Calculated properties

Ti3SrBa2O9 [P4mm], -1.6% biaxial strain in the (001) plane | rigid-ion Morse (force field) (remark: doubtful) | atomic volume 12 Å3/atom
lithium iron nitride (Li3FeN2) [Ibam], +1.2% uniaxial strain along [010] | PET-OMat-S (machine-learned potential) | atomic volume 9 Å3/atom
PbSnNa2I6 [P4/mmm] | PBEsol | density 4.024 g/cm3 | mean nearest-neighbour distance 3.319 angstrom | cell parameter a 8.700 angstrom | unit cell dimension c 6.179 angstrom | average distance from the Na site to its 12 nearest neighbors 4.356 angstrom
Sn3La5 [P63/mcm] | revPBE | formation energy -0.7 eV/atom
CoRh [R-3m] | PBEsol | near-Fermi-level density of states (DOS, window half-width ≈ 0.2 eV) 1.420 states/eV per atom | Fermi velocity averaged over the Fermi surface 3.491 10⁵ m/s | spin polarization P close to the Fermi level -36.43 % | maximum site-projected spin moment 1.980 μ_B
ZrHf3CN3 [Pmm2], -3% biaxial strain in the (001) plane | LDA | near-Fermi-level density of states (DOS, window half-width ≈ 0.2 eV) 0.262 states/eV per atom
magnesium metagermanate (MgGeO3) [R32] | MACE-MPA-0+D3(BJ) (machine-learned potential) | Hill shear modulus 98.56 GPa | polycrystalline Young's modulus (Hill) 248.5 GPa | C11 306.2 GPa | C12 121.1 GPa | C13 93.40 GPa | C33 328.3 GPa
Be2CsBO3F2 [R32] | HSE06@PBE | theoretical energy gap 7.9 eV; vs measured: optical gap = 8.23 eV (UV absorption edge)
ordered Sn0.125Si0.875C [Cm], -4.5% uniaxial strain along [001] | GFN1-xTB (tight binding) | harmonic average of the effective mass of holes over crystal directions 1.234 m0
TaRuSi [Ima2], +2% biaxial strain in the (001) plane | SevenNet-0 (machine-learned potential) | strain energy Es 7.138 meV/atom | mean biaxial stress (tension positive) 2.850 GPa
SnZrCa2O6 [P4/mmm] | rigid-ion Morse (force field) | C44 70.59 GPa
SnGeBi2Sb2S8 [P2] | PBE | formation energy -0.2 eV/atom
CdSiN2 [R3m] | PBE (remark: without LO-TO splitting) | highest Γ-point phonon frequency 1041 cm⁻¹
Mg2ZrTiO6 [Amm2] | RPBE | theoretical Eg^dir 3.256 eV
Ga4Eu [I4/mmm], +4.5% biaxial strain in the (001) plane, other dimensions held | PET-OMat-S (machine-learned potential) | strain energy Es 27.78 meV/atom | mean biaxial stress (tension positive) 4.268 GPa
Al3B3N5As [Amm2] | LDA | atomic volume 12 Å3/atom
Ga3InSe2S2 [P3m1] | optB88-vdW (remark: without LO-TO splitting) | highest Γ-point phonon frequency 317 cm⁻¹
SnGeSi2O8 [Amm2] | SevenNet-0 (machine-learned potential) | formation energy -2.0 eV/atom
Sn3Na [Pm-3m] | PBEsol | Poisson's ratio from the Hill-averaged bulk and shear moduli 0.367 | polycrystalline longitudinal elastic wave velocity vl 3.160 km s⁻¹ | transverse wave speed cT in a polycrystalline solid 1.448 km s⁻¹ | elastic-constant Debye temperature TD 164.8 K
TeMoO6 [P4/mmm], at 5 GPa | PBEsol | cell parameter a 3.758 angstrom | unit cell dimension c 7.508 angstrom | density 5.005 g/cm3 | mean nearest-neighbour distance 1.876 angstrom
ZrHf2Se6 [P-3m1], -1.2% biaxial strain in the (0001) plane | PET-OMat-S+D3(BJ) (machine-learned potential) | strain energy Es 3.059 meV/atom | mean biaxial stress (tension positive) -1.679 GPa
AlGa5N6 [P31m], -0.75% biaxial strain in the (0001) plane | HSE06@PBE | theoretical energy gap 3.4 eV
HfZrPb2O6 [P4mm] | PBE | theoretical Eg^dir 2.675 eV
Sn2SrCaO6 [P4/mmm] | PBEsol (remark: doubtful) | theoretical energy gap 1.5 eV
Bi4Ga4CdPd [C222], at 4.5 GPa | PBEsol | cell parameter a 6.501 angstrom | b-axis length 11.77 angstrom | unit cell dimension c 6.014 angstrom | density 9.629 g/cm3 | mean nearest-neighbour distance 2.752 angstrom | average distance from the Pd site to its 8 nearest neighbors 2.752 angstrom
4H-germanium | GFN1-xTB (tight binding) (remark: without LO-TO splitting) | highest Γ-point phonon frequency 228 cm⁻¹; vs measured: Ge (Fd-3m): highest zone-centre phonon = 300 cm⁻¹ (at room temperature, by Raman spectroscopy, on intrinsic Ge)
WV2RuO10 [Pmn21] | PBE | near-Fermi-level density of states (DOS, window half-width ≈ 0.4 eV) 0.283 states/eV per atom
tantalum (Ta) [Fm-3m] | revPBE | near-Fermi-level density of states (DOS, window half-width ≈ 0.2 eV) 1.229 states/eV per atom | Fermi velocity averaged over the Fermi surface 5.467 10⁵ m/s | E − E_bcc 226.4 meV/atom
CuTe2Cl, sheet | PBEsol | ionization potential (IP) 5.1 eV
PtSnS4, freestanding sheet, +1% biaxial strain in its plane | HSE06@PBE | ionization potential (IP) 6.8 eV
ordered Mg0.8Zn0.2O [I4/mmm] | PW91 | electron band mass 0.34 m0
ScInCs2Br6 [Fm-3m] | PBEsol | atomic volume 37 Å3/atom